{"compound": "ordered GaP0.75As0.25", "space_group": "#160", "system": "neutral gallium vacancy (site 5 of 8), 48-site supercell", "method": "PBEsol", "remark": "doubtful", "calculated largest Eg near the Fermi energy [eV]": 0.831, "experimental value": "GaP0.75As0.25 (alloy, F-43m): band gap 2.12 eV (300 K, indirect, single-crystal epitaxial film, optical measurement)"}
{"compound": "hexagonal MoTe2", "method": "HSE06", "calculated largest Eg near the Fermi energy [eV]": 1.119, "calculated ε(lowest unoccupied) − ε(highest occupied) [eV]": 1.119, "experimental value": "band gap 1.0 eV (2H, indirect, bulk)"}
{"compound": "chalcopyrite AgAlSe2", "system": "selenium-site tellurium, 1 in every 16 substituted", "method": "LDA", "calculated largest Eg near the Fermi energy [eV]": 0.992, "calculated ε(lowest unoccupied) − ε(highest occupied) [eV]": 0.992, "experimental value": "undoped AgAlSe2 (I-42d): band gap 2.55 eV"}
{"compound": "Cu2ZnSnS4", "space_group": "P-42c", "system": "Al substituting for Sn, 1 in 4", "method": "r2SCAN", "calculated largest Eg near the Fermi energy [eV]": 0.646, "calculated ε(lowest unoccupied) − ε(highest occupied) [eV]": 0.000}
{"compound": "Zn3AsBr2I", "space_group": "#6", "method": "WC", "calculated largest Eg near the Fermi energy [eV]": 1.300, "calculated ε(lowest unoccupied) − ε(highest occupied) [eV]": 1.300}
{"compound": "Cd3ZnS4", "space_group": "Cc", "system": "neutral Zn vacancy, 32-atom cell", "method": "HSE12s", "calculated largest Eg near the Fermi energy [eV]": 1.785, "calculated ε(lowest unoccupied) − ε(highest occupied) [eV]": 0.000, "net spin magnetisation per cell [μ_B]": 2, "maximum local spin moment [μ_B]": 0.382}
{"compound": "NaFeSe2O8", "space_group": "#12", "method": "r2SCAN", "calculated largest Eg near the Fermi energy [eV]": 1.526, "calculated ε(lowest unoccupied) − ε(highest occupied) [eV]": 1.526}
{"compound": "In2GaP3", "space_group": "#25", "system": "phosphorus-site germanium (site 4 of 4), 1 in every 12 substituted", "method": "DSH", "remark": "doubtful", "calculated largest Eg near the Fermi energy [eV]": 0.565, "net spin magnetisation per cell [μ_B]": 0.000, "maximum local spin moment [μ_B]": 0.000}
{"compound": "ilmenite-type ZnTiO3", "space_group": "R-3", "system": "Cd substituting for Zn, 12.5% Cd", "method": "HISS", "calculated largest Eg near the Fermi energy [eV]": 5.646, "calculated ε(lowest unoccupied) − ε(highest occupied) [eV]": 5.646, "experimental value": "undoped ZnTiO3 (R-3): band gap 3.1 eV"}
{"compound": "ordered Sn0.5Ge0.5S0.25Te0.75", "space_group": "#160", "system": "neutral germanium vacancy (next to 3 S and 3 Te), 32-site supercell", "method": "r2SCAN", "calculated largest Eg near the Fermi energy [eV]": 0.569, "calculated ε(lowest unoccupied) − ε(highest occupied) [eV]": 0.000}
{"compound": "AlB2N3", "space_group": "Pm", "system": "neutral N interstitial, 48-atom cell", "method": "PBEsol", "calculated largest Eg near the Fermi energy [eV]": 1.629, "calculated ε(lowest unoccupied) − ε(highest occupied) [eV]": 0.824}
{"compound": "MgO2", "space_group": "Pa-3", "method": "evGW0@r2SCAN", "calculated largest Eg near the Fermi energy [eV]": 8.563, "calculated ε(lowest unoccupied) − ε(highest occupied) [eV]": 8.563, "experimental value": "MgO2 (Pa-3): optical gap 4.41 eV (nanostructure, UV-Vis absorption)"}